DFT results

## Zr4AgAu3 (#99)
r2SCAN results
bulk modulus K: 133 GPa

## Ba3CaIrO6 (R-3c)
r2SCAN results
band gap pressure coefficient: -7.9 meV/GPa
computed change in band gap per unit volumetric strain: 0.82 eV
computed slope of the minimum direct gap vs. ln(V/V0): 0.62 eV
normalized volume derivative of the magnetic moment, (V/M)(dM/dV): 0.08
B: 104 GPa

## KLaSe2 (#194)
r2SCAN+rVV10 shifted to the HSE06 gap results
long-wavelength refractive index: 2.24
high-frequency dielectric constant: 5.04
optical constant n at 589 nm: 2.39
optical birefringence (λ → ∞): 0.117
Δn(589 nm): 0.151
Abbe number: 11

## TiVMnN (#107)
r2SCAN results
CIE 1976 lightness: 75
CIELAB a*: 1
b*: -1
C* value in CIELAB color space: 2

## Ti2PdPtCu2Al2 (#115)
r2SCAN results
optical dielectric constant (real part, 633 nm): 1.4
absorptive part ε2 of the complex permittivity for 633 nm light: 18

## YPtZn (#63)
r2SCAN results
average Bader volume of Y: 15.1 Å³
average Bader volume of Pt: 27.0 Å³
average Bader volume of Zn: 16.0 Å³

## URuAsO (#129)
r2SCAN results
magnitude of the spin contribution to the uranium magnetic moment in the presence of SOC: 1.79 μ_B

## Ba3Si2N2 (#11)
r2SCAN+rVV10 results
first-neighbor distance r(Si–N): 1.73 angstrom
shortest Si–Si bond length: 2.40 angstrom
first-neighbor distance r(Ba–N): 2.70 angstrom

## AgSn2Sb3 (#9)
r2SCAN+rVV10 results
elastic stiffness C44: 14.7 GPa
elastic stiffness C55: 14.7 GPa
elastic stiffness C66: 19.6 GPa
elastic stiffness C15: 5.3 GPa
elastic stiffness C25: -5.3 GPa
elastic stiffness C35: -0.7 GPa

## CsSc(HPO4)2 (#14)
r2SCAN results
first-neighbor distance r(H–O): 0.97 angstrom
first-neighbor distance r(P–O): 1.51 angstrom
first-neighbor distance r(Sc–O): 2.06 angstrom
first-neighbor distance r(Cs–O): 3.08 angstrom

## Mg2PtAg (#225)
r2SCAN results
average Mg Bader charge: 1.60 e
average Pt Bader charge: -2.28 e
average Ag Bader charge: -0.92 e

## VSb2F8 (#15)
r2SCAN+U results
number of 2p electrons per fluorine atom in filled states: 5.6
mean energy of the filled fluorine 2p states measured from the valence band edge: -6.25 eV

## LaMgPt2Ga (I-4m2)
r2SCAN results
plasma frequency ωp: 4.75 eV
Fermi-surface rms average of vF: 5.74 ×10⁵ m/s
ρλ: 13.0 ×10⁻¹⁶ Ω m²
minimum plasma frequency: 4.22 eV
ωp,max: 5.00 eV
figure of merit ρλ along the optimal transport axis: 11.2 ×10⁻¹⁶ Ω m²

## MgCdSi2P4 (#82)
r2SCAN results
ratio of bulk modulus to shear modulus: 2.02
compressional wave velocity: 6.57 km s⁻¹
S-wave velocity VS: 3.59 km s⁻¹
average speed of sound: 4.00 km s⁻¹
Debye temperature: 431 K
minimum lattice thermal conductivity: 1.0 W/(m K)

## Nd3Si2O8Cl (#62)
r2SCAN results
cell volume per atom: 14.7 Å³/atom
experiment: volume 14.52 Å³/atom (diffraction)

## Ag2Zn3 (R-3m)
r2SCAN results
optical dielectric constant (real part, 633 nm): -22
absorptive part ε2 of the complex permittivity for 633 nm light: 13